compound & symmetry & case & expt. & method & remark & result \\
\hline
W2GeSi3 & P4/nmm & - & - & PBEsol & - & formation enthalpy -0.33 eV/atom \\
Ba2CdH6 & Fm-3m, cubic & - & - & optB88-vdW & - & hole effective mass m_h* harmonically averaged over directions 0.347 m₀; VRH shear modulus G 26.64 GPa; isotropic Young's modulus in the Voigt–Reuss–Hill (VRH) scheme 65.59 GPa; elastic constant C11 75.94 GPa; elastic constant C12 23.02 GPa \\
Cl & P21/c & - & Cl (Cmce): highest zone-centre phonon = 540 cm⁻¹ (15 K, Raman spectroscopy) & HSE06+D3 & doubtful: it relaxed to a cell whose proportions differ from the given one's by over 8%; without LO-TO splitting & highest-frequency Γ mode without LO–TO splitting 559 cm-1 \\
Hf4AuGaN2 & P-6m2, hexagonal & - & - & r2SCAN & - & volume per atom 15.6 Å³/atom \\
Au & - & +1.5% axial strain in the [001] direction & unstrained Au (Fm-3m): volume = 16.88 Å³/atom (293 K, diffraction) & r2SCAN & doubtful: the k-mesh, or the interpolation on it, may be too coarse & volume per atom 17.5 Å³/atom \\
HfZrRh2As2 & P-4m2, tetragonal & - & - & BEEF-vdW & - & θ_D^el 302.8 K \\
SrBi2HfO6 & R3, rhombohedral & 6 GPa & - & HSE06 & - & lattice parameter a 5.938 Å; cell length c 14.48 Å; ρ_calc 8.786 g/cm3; mean nearest-neighbor separation 2.153 Å; min. O–1NN distance 2.036 Å; maximum distance from O to its first-shell neighbors 2.367 Å \\
Zr2GeTiO8 & I-4 & - & - & PBEsol & - & formation enthalpy -2.99 eV/atom \\
MoPt2Au2 & P-3m1, trigonal & -1% axial strain in the [1-100] direction & - & EAM (force field) & without LO-TO splitting & highest-frequency Γ mode without LO–TO splitting 189 cm-1 \\
BaCuAgO2 & C2/c, monoclinic & - & - & HSE06 & - & average distance between Cu and its 2 nearest neighbours 1.822 Å; average distance between Ag and its 2 nearest neighbours 2.093 Å \\
CsNaCdTe2 & I-4m2, tetragonal & - & - & LDA & - & hole effective mass m_h* harmonically averaged over directions 0.302 m₀ \\
Mg3Te2S & Cc, monoclinic & +0.75% (001) biaxial strain & - & r2SCAN & - & lattice parameter a 7.633 Å; b 13.25 Å; cell length c 7.510 Å; ρ_calc 3.338 g/cm3; mean nearest-neighbor separation 2.585 Å; min. Mg–1NN distance 2.485 Å \\
FeNi3Al4 & P4/mmm & -2.4% biaxial strain in the (100) plane & - & r2SCAN & - & cell length c 11.11 Å; ρ_calc 6.148 g/cm3; mean nearest-neighbor separation 2.449 Å; min. Fe–1NN distance 2.433 Å; maximum distance from Fe to its first-shell neighbors 2.433 Å; strain component in the direction normal to (100) 3.261 % \\
Li2BeS2 & Ibam, orthorhombic & - & - & HSE06 & - & calculated energy band gap 5.03 eV \\
Al2S2Te & C2/m, monoclinic & - & - & r2SCAN & - & CBM effective mass 0.62 m₀ \\
TiRhGe & P-62m, hexagonal & - & - & LAK & - & calculated energy band gap 0.00 eV \\